[vdW-DF-C09] Nb3Mo3PtAl (space group Pmm2): V/N = 16 A^3/atom
[CHGNet 0.3.0 (machine-learned potential)] hexagonal Rb3Sb (space group P63/mmc), ε_biax = +2.4% in the (0001) plane, all other strains zero: strain energy Es = 5.054 meV atom⁻¹, average in-plane normal stress (+ tensile, − compressive) = 0.506 GPa
[CHGNet 0.3.0 (machine-learned potential)] zinc-blende MgO: V/N = 13 A^3/atom [expt.: MgO (Fm-3m): volume = 9.34 Å³/atom (diffraction)]
[MACE-MPA-0 (machine-learned potential)] ZnSnO2 (space group P-6m2): V/N = 15 A^3/atom